Computed values

Calculations on the (10-10) Pb3S2Se surface [P-3m1, no. 164] (14.6 Å thick film) with PBEsol yield an ionisation energy of 4.8 eV.
Calculations on the (110) BNbO4 surface [I41/amd, no. 141] (6.5 Å thick film) with LDA yield an ionisation energy of 8.1 eV.
With LDA, we obtain for the (110) α-copper indium diselenide surface (8.3 Å thick film) an ionisation energy of 5.3 eV. Measurements on CuInSe2 (I-42d) find an ionisation energy of 5.65 eV (single crystal, (011) face, photoelectron spectroscopy).
Calculations on the (11-20) MgZnSe2 surface [P3m1, no. 156] (8.3 Å thick film) with PBE yield an ionisation energy of 6.0 eV.
Calculations on the (001) orthorhombic perovskite lanthanum scandate surface (8.5 Å thick film) with PBEsol yield an ionisation energy of 5.7 eV.
Calculations on the (11-20) Ga2PAs surface [P3m1, no. 156] (5.9 Å thick film) with PBEsol yield an ionisation energy of 5.5 eV.
With LDA, we obtain for a two-dimensional structure of Hf3S5Se [R3, no. 146] (layer number N = 1) an ionisation energy of 6.4 eV.
With PBE, we obtain for the (100) surface of TiNbO4 [P-421m] (9.5 Å film) an ionisation energy of 4.8 eV.
With PBE0@PBE, we obtain for a two-dimensional structure of tungsten sulfoselenide [C2/m, no. 12] (2 monolayers) an ionisation energy of 5.6 eV.
Calculations on a (110) slab of stishovite (silicon dioxide) [P42/mnm, no. 136] (14.8 Å thick film) with PBEsol yield an ionisation energy of 7.9 eV. In the lab, SiO2 (amorphous) shows an ionisation energy of 9.4 eV.
Calculations on a sheet of WS2 [P63/mmc] (5 layers) with RPBE yield an ionisation energy of 4.9 eV. Experimentally, WS2 (R3m) has an ionisation energy of 5.74 eV (film, 1 layer).
Calculations on the (11-20) InGaNAs surface [P3m1, no. 156] (7.5 Å thick film) with PBE+D3(BJ) yield an ionisation energy of 5.0 eV.
With PBEsol, we obtain for the (11-20) In2PAs surface [R3m, no. 160] (6.3 Å thick film) an ionisation energy of 5.1 eV.
With r2SCAN, we obtain for the (010) PbCd4S5 surface [C2/m, no. 12] (7.8 Å thick film) an ionisation energy of 5.2 eV.
With PBEsol, we obtain for the (110) rock-salt lead(II) selenide surface [Fm-3m, no. 225] (8.6 Å thick film) an ionisation energy of 4.8 eV.
With HSE06@PBE, we obtain for the (10-10) zinc(II) oxide surface (5.7 Å thick film) an ionisation energy of 7.4 eV. Experiment gives the (10-10) surface of ZnO (P63mc) an ionisation energy of 8 eV ((10-10) face).